Calculated properties

| compound | space group | case | theory | remark | result | experiment |
|---|---|---|---|---|---|---|
| MoInNaF₆ | P312, No. 149 | - | PET-OMat-S (machine-learned potential) | - | lowest optical phonon frequency at Γ (imaginary shown as negative) 26.04 cm-1 | - |
| Cu₄Zr₆LuY | I4mm, No. 107 | - | MACE-MPA-0 (machine-learned potential) | - | bulk modulus K 85 GPa | - |
| Ti5Mo3 | P4/mmm | -0.75% uniaxial strain along [001] | DFT-r2SCAN | - | calculated E_g 0.00 eV | unstrained Ti0.625Mo0.375 (alloy, bcc, Im-3m): band gap 0 eV (a metal, no gap) |
| GaAlIn₂Zr₄ | Cmmm, No. 65 | (001) plane strained biaxially by -2% | r²SCAN+D3(BJ) | - | volume 19.7 Å³/atom | - |
| ZrHfMg₂N₄ | P2/m, No. 10 | (001) plane strained biaxially by +2% | MGGAC | - | hole effective mass m_h* harmonically averaged over directions 0.503 m₀ | - |
| ReIr8 | I4/mmm | - | PET-OMat-S (machine-learned potential) | - | volume 14.6 Å³/atom | - |
| FeKF₆ | R3̄, No. 148 | at the lattice parameters of KOsF₆ | vdW-DF-cx | doubtful | CBM effective mass 6.44 m₀ | - |
| CuBSSe | Cc, No. 9 | - | DFT-HSE06 | - | volume 15.5 Å³/atom | - |
| NiAs-type MgTe | - | - | rev-vdW-DF2 | - | volume 26.3 Å³/atom | MgTe (P63mc): volume 33.00 Å³/atom (diffraction) |
| SnGe₂SiSe₈ | P4̄, No. 81 | (100) plane strained biaxially by -0.5% | LAK | - | calculated E_g 2.38 eV | - |
| Co₂Mo₃Fe₉ | Amm2, No. 38 | at a pressure of 5 GPa | DFT-PBEsol | - | calculated E_g 0.00 eV | - |
| W₃TaSSe₇ | Cm, No. 8 | - | r²SCAN+D3(BJ) | - | near-Fermi-level density of states (DOS, window half-width ≈ 0.4 eV) 0.244 states/eV per atom | - |